Task: estimate the PET-OMAD-S (machine-learned potential) result for MgPb2TeO6 (Fm-3m).
Answer: mean atomic volume 13.0 Å3/atom
In experiments on it, the volume is 12.79 Å³/atom (diffraction).

Q: What does GFN1-xTB (tight binding) give for InGaAlP3 (Imm2)?
A: The mean atomic volume is 23.1 Å3/atom.

Task: estimate the PBEsol result for SnGe2Te3 (P1) (P1 chemical order, 56% hetero-pairs).
Answer: mean atomic volume 27.6 Å3/atom

Task: estimate the PBE result for ordered Ga0.5Al0.5Bi (P3m1).
Answer: mean atomic volume 33.9 Å3/atom

Task: estimate the PET-MAD-S 1.6 (machine-learned potential) result for ordered Si0.5Ge0.5 (C2/m).
Answer: mean atomic volume 21.4 Å3/atom

Task: estimate the PBE result for Ti4HfCN4 (R3m) (+2% [11-20] uniaxial strain).
Answer: mean atomic volume 10.3 Å3/atom

Task: estimate the PBE result for Pb2ZrTiO6 (Pmm2) (+1% biaxial strain in the (010) plane).
Answer: mean atomic volume 14.5 Å3/atom

Q: What does LDA give for Si2CGe (Cm) (-2.4% [100] uniaxial strain)?
A: The mean atomic volume is 14.4 Å3/atom.

Q: What does PET-OMAD-S (machine-learned potential) give for ordered In0.75Ga0.25P (R3m)?
A: The mean atomic volume is 24.1 Å3/atom.

Task: estimate the GFN1-xTB (tight binding) result for W7Ta (C2/m).
Answer: mean atomic volume 16.6 Å3/atom

Task: estimate the PBE result for CuPtNiGa (F-43m).
Answer: mean atomic volume 13.2 Å3/atom

Q: What does LDA give for Sr2HfZrO6 (Fm-3m) (under 3 GPa)?
A: The mean atomic volume is 13.4 Å3/atom.

Q: What does PET-OMat-S (machine-learned potential) give for FeB-type TiSi (Pnma) (at 6 GPa)?
A: The mean atomic volume is 14.4 Å3/atom.

Task: estimate the PET-MAD-S 1.6 (machine-learned potential) result for delta′-NbN.
Answer: mean atomic volume 10.7 Å3/atom
In the lab, NbN (P63/mmc) shows a volume of 10.55 Å³/atom (diffraction).

Task: estimate the PBE result for LaLuO3 (P3m1).
Answer: mean atomic volume 14.7 Å3/atom

Q: What does SevenNet-0 (machine-learned potential) give for Hf4CN3 (Cmmm)?
A: The mean atomic volume is 11.9 Å3/atom.

Q: What does AM05 give for L12 AuCu3?
A: The mean atomic volume is 12.7 Å3/atom.
In the lab, AuCu3 (Pm-3m) shows a volume of 13.08 Å³/atom (diffraction).

Task: estimate the PBEsol result for Mg2CrMoO8 (Amm2) (-1.5% [100] uniaxial strain).
Answer: mean atomic volume 12.5 Å3/atom

Q: What does PBE give for SiO2 (Fddd) (+0.5% [100] uniaxial strain)?
A: The mean atomic volume is 14.1 Å3/atom.
Experimentally, unstrained SiO2 (P3221) has a volume of 12.58 Å³/atom (298 K, diffraction).

Task: estimate the PBEsol result for Sn3SiC4 (P-43m) (-0.5% biaxial strain in the (001) plane).
Answer: mean atomic volume 14.2 Å3/atom

Task: estimate the PBE+D3 result for InGaAsSb (Pmm2) ((100)-plane biaxial strain: -1.2%).
Answer: mean atomic volume 28.6 Å3/atom

Task: estimate the PET-MAD-S 1.6+D3(BJ) (machine-learned potential) result for CuGaW2O8 (P2) (-1.5% biaxial strain in the (001) plane).
Answer: mean atomic volume 10.4 Å3/atom

Task: estimate the PET-OMat-S+D3(BJ) (machine-learned potential) result for ordered Cd0.25Zn0.75S (P3m1).
Answer: mean atomic volume 20.8 Å3/atom

Q: What does LDA give for ordered PbS0.75Te0.25 (R-3m)?
A: The mean atomic volume is 26.2 Å3/atom.

Q: What does PBE give for GeSi2N4 (Pm) ((001)-plane biaxial strain: +0.8%)?
A: The mean atomic volume is 11.4 Å3/atom.

Q: What does AM05 give for Pb3Si5 (Amm2)?
A: The mean atomic volume is 26.8 Å3/atom.

Q: What does SevenNet-0 (machine-learned potential) give for GeSi2 (C2/m) ((001)-plane biaxial strain: -3%)?
A: The mean atomic volume is 20.6 Å3/atom.

Q: What does PET-OMat-S (machine-learned potential) give for RuCuAl (F-43m)?
A: The mean atomic volume is 15.2 Å3/atom.

Q: What does PET-MAD-S 1.6 (machine-learned potential) give for HfNb3Si8 (C222)?
A: The mean atomic volume is 14.8 Å3/atom.

Task: estimate the PBEsol result for HfTi2V3N6 (C2/m).
Answer: mean atomic volume 9.3 Å3/atom

Task: estimate the PBE result for TiSiO4 (F-43m).
Answer: mean atomic volume 20.9 Å3/atom

Task: estimate the PBEsol result for CaC2-type BaO2.
Answer: mean atomic volume 16.2 Å3/atom
Experimentally, it has a volume of 16.52 Å³/atom (diffraction).